Within r2SCAN, Sc2FeAgC in P4/mmm is found to have an incompressibility of 118 GPa.

HfZrPt in Pnma was studied in r2SCAN, where its unscreened Drude plasma frequency ħω_p equals 2.10 eV, its minimum Drude plasma frequency over polarization directions equals 1.56 eV, its lowest bulk plasmon energy equals 14.92 eV, its percentage of solar radiation absorbed by an opaque slab equals 48 %, its VLT (10 nm film) equals 27 % and its width of the hyperbolic frequency range equals 0.00 eV.

Within r2SCAN, Ta2NbAl in P4/mmm is found to have a formation energy per atom of -0.18 eV/atom.

Within r2SCAN, Pt7Bi in Fm-3m is found to have a perceptual lightness L* of 81, a color coordinate a* of 2, a b* coordinate in CIELAB colour space of 1 and a chroma (C*ab) of 2.

Cu2Nb8O21 in C2/m was studied in HSE06, where its calculated direct band gap equals 2.14 eV and its calculated band gap with SOC equals 2.09 eV. In experiments on it, the band gap is 1.65 eV (powder, UV-vis diffuse reflectance).

V4Mo5 in C2/m was studied in r2SCAN, where its average QTAIM charge of V equals 0.63 e and its average QTAIM charge of Mo equals -0.50 e.

YNbNi in Pmmn was studied in r2SCAN, where its imaginary dielectric function ε2 (interband only) at 3 eV equals 17 and its imaginary dielectric function ε2 (interband only) at 5 eV equals 7.5.

MgFe2 in P63/mmc was studied in r2SCAN, where its Fe 3d orbital occupancy per atom equals 6.8 and its DOS-weighted average of E − EF over occupied Fe 3d states equals -2.36 eV.

Within r2SCAN, KCr3S5 in C2/m is found to have a conduction-band effective mass of 2.70 m0.

Within r2SCAN, Ag9Zn2In in P4/mmm is found to have an abs. cross section per particle volume (small sphere in water, 400–700 nm) of 26 μm²/μm³ and an abs. cross section per particle volume (small sphere in water, 700–1350 nm) of 1.3 μm²/μm³.

Sc2HfSi2 in P4/mbm was studied in r2SCAN, where its Bader volume averaged over Sc sites equals 11.6 Å^3, its Bader volume averaged over Hf sites equals 21.2 Å^3 and its Bader volume averaged over Si sites equals 25.1 Å^3.

Hg2PaF6 in P-31m was studied in r2SCAN, where its DOS at EF with SOC equals 0.07 per eV per atom.

PdAsS in Pmn21 was studied in r2SCAN, where its density of states at the Fermi energy equals 0.55 per eV per atom.

CsEr6CI12 in R-3 was studied in r²SCAN+rVV10, where its formation energy per atom equals -1.48 eV/atom.

Within r2SCAN, Zr6RhSb2 in P-62m is found to have a partial DOS of Zr 4d states at EF per eV and Zr atom of 0.76, a partial DOS of Rh 4d states at EF per eV and Rh atom of 0.27, a partial DOS of Sb 5s states at EF per eV and Sb atom of 0.006 and a partial DOS of Sb 5p states at EF per eV and Sb atom of 0.061.

Within r2SCAN, Ti2Ta3Rh in C2/m is found to have an imaginary dielectric function ε2 (interband only) at 0.5 eV of 101, an imaginary dielectric function ε2 (interband only) at 0.75 eV of 65, an imaginary dielectric function ε2 (interband only) at 1 eV of 49, an imaginary dielectric function ε2 (interband only) at 1.25 eV of 41, an imaginary dielectric function ε2 (interband only) at 1.5 eV of 35 and an imaginary dielectric function ε2 (interband only) at 2 eV of 25.

Pd2Au7 in P-31m was studied in r2SCAN, where its unscreened plasma frequency equals 7.17 eV, its Fermi velocity vF (rms) equals 10.5 ×10⁵ m/s, its electrical resistivity times electron MFP equals 10.3 ×10⁻¹⁶ Ω m², its minimum plasma frequency equals 7.10 eV, its highest plasma frequency ωp in any direction equals 7.21 eV and its best-axis ρλ equals 10.1 ×10⁻¹⁶ Ω m².

Within r2SCAN, Ca3Pt4Si4 in Immm is found to have a V/N of 19.4 Å3/atom.

Within r²SCAN + spin-orbit coupling, Na3BaSr2BiSb2 in Amm2 is found to have a spin splitting of the valence band of 0.00 meV, a k-linear spin-splitting coefficient of the valence band of 0.06 eV Å and a magnitude of the conduction-band spin splitting of 0.00 meV.

NiRh2Pt6 in C2/m was studied in r2SCAN, where its Vzz(Ni) equals -3.91 ×10²¹ V/m², its electric field gradient asymmetry η at the nickel nucleus equals 0.98, its absolute value of the nuclear quadrupole coupling constant of nickel equals 15.3 MHz, its maximum nickel nuclear quadrupole resonance (NQR) frequency equals 8.80 MHz, its Vzz(Rh) equals -1.09 ×10²¹ V/m² and its electric field gradient asymmetry η at the rhodium nucleus equals 0.15.

Li2MgCrF6 in P1 was studied in r²SCAN+U, where its distance to the convex hull equals 55 meV atom⁻¹ and its ρ equals 3.20 g/cc.

Ga2Se3 in P6122 was studied in r²SCAN+rVV10, where its conduction-band effective mass equals 0.18 m0.

C5H7BClNO2 in Pc was studied in r²SCAN+rVV10, where its density of states effective mass for electrons equals 18 m0, its conduction-band effective DOS at room temperature equals 1.9e+21 cm^-3, its energy distance from the lowest conduction band to the next equals 0.00 eV, its valence-band hole effective mass equals 8.3 m0, its hole density-of-states effective mass equals 11 m0 and its effective valence band density of states (300 K) equals 8.8e+20 cm^-3.

Within r2SCAN, Zr2ZnSi in Amm2 is found to have a Bader volume averaged over Zr sites of 16.0 Å^3, a Bader volume averaged over Zn sites of 19.2 Å^3 and a Bader volume averaged over Si sites of 22.4 Å^3.

Within r²SCAN+rVV10, Ni3FeSe8 in C2/m is found to have a Bader volume averaged over Ni sites of 10.4 Å^3, a Bader volume averaged over Fe sites of 10.1 Å^3 and a Bader volume averaged over Se sites of 22.4 Å^3.

Within r2SCAN, HfTi2Ni2Pd2As4 in Pm is found to have a V/N of 15.9 Å3/atom.

Within r²SCAN+rVV10, C10H11ClO3 in Cc is found to have a hole mass 4° off the a-axis of 4.2 m0 and a mh at 4° to the (001) plane normal of 20 m0.

Within r2SCAN, Rb2TiF6 in P63mc is found to have a formation energy per atom of -3.53 eV/atom.

CaMg2Pt in Pnma was studied in r2SCAN, where its absolute value of the nuclear quadrupole coupling constant of magnesium equals 11.1 MHz and its maximum magnesium nuclear quadrupole resonance (NQR) frequency equals 3.08 MHz.

Zr2VIr3 in P63/mmc was studied in r2SCAN, where its incompressibility equals 239 GPa.

La3Ni2 in R-3c was studied in r2SCAN, where its Bader volume averaged over La sites equals 28.7 Å^3 and its Bader volume averaged over Ni sites equals 24.1 Å^3.

Ca3In2Ga4 in C2/m was studied in r2SCAN, where its density of states at the Fermi energy equals 0.37 per eV per atom.